{"formula": "La5YO9", "sg": "P3m1", "xc": "GGA-PBEsol", "volume [Å^3/atom]": 15.5}
{"formula": "2H-silver cobaltite", "xc": "r²SCAN", "volume [Å^3/atom]": 10.9}
{"formula": "cubic strontium tin oxide", "observed": "SrSnO3 (Pnma): volume = 13.07 Å³/atom (diffraction)", "xc": "r²SCAN", "volume [Å^3/atom]": 13.4}
{"formula": "molybdenum mononitride (MoN)", "sg": "P63/mmc", "observed": "MoN (P63mc): volume = 10.01 Å³/atom (diffraction)", "xc": "revPBE", "volume [Å^3/atom]": 10.2}
{"formula": "InAl3N4", "sg": "P3m1", "xc": "PET-OMat-S (machine-learned potential)", "volume [Å^3/atom]": 11.9}
{"formula": "AuHgPbP2", "sg": "Cm", "xc": "GGA-PBEsol", "volume [Å^3/atom]": 22.0}
{"formula": "AlBSb2", "sg": "R3m", "xc": "GGA-PBEsol", "volume [Å^3/atom]": 23.4}
{"formula": "Hf2Au", "sg": "I4/mmm", "observed": "volume = 20.19 Å³/atom (diffraction)", "xc": "GGA-PBEsol", "volume [Å^3/atom]": 19.9}
{"formula": "InGa2As3", "sg": "P3m1", "xc": "LDA", "volume [Å^3/atom]": 23.9}
{"formula": "GeSi3O8", "sg": "P-4m2", "xc": "rigid-ion Morse (force field)", "volume [Å^3/atom]": 17.9}
{"formula": "Cd4SSeTe2", "sg": "Pmm2", "xc": "GGA-PBE", "volume [Å^3/atom]": 25.4}
{"formula": "Zn2SeTe", "sg": "R3m", "xc": "RPBE", "volume [Å^3/atom]": 27.5}
{"formula": "HfZrSe2Te2", "sg": "P-3m1", "case": "+3% biaxial strain in the (0001) plane", "xc": "rev-vdW-DF2", "volume [Å^3/atom]": 28.7}
{"formula": "rock-salt LaN", "sg": "Fm-3m", "observed": "volume = 18.50 Å³/atom (diffraction)", "xc": "GGA-PBE", "volume [Å^3/atom]": 18.7}
{"formula": "Sn3GeSi6", "sg": "R3m", "xc": "GFN1-xTB (tight binding)", "volume [Å^3/atom]": 24.8}
{"formula": "As4S3Te3", "sg": "Immm", "xc": "LDA", "volume [Å^3/atom]": 21.8}